DFT results

With PBEsol, we obtain for MnFe3Co3Pt in P4mm (remark: not the ground state) an average volume per atom of 11.6 Å3/atom.
With LDA, we obtain for KO in Cmce (+0.75% uniaxial strain along [100]) an average volume per atom of 17.4 Å3/atom. In experiments on unstrained KO (Cmce), the volume is 19.10 Å³/atom (diffraction).
Calculations on Sr2RuSnO6 in P4/mmm with SevenNet-l3i5 (machine-learned potential) yield an average volume per atom of 13.3 Å3/atom.
With r²SCAN, we obtain for In3AlSb4 in P4/mmm an average volume per atom of 27.2 Å3/atom.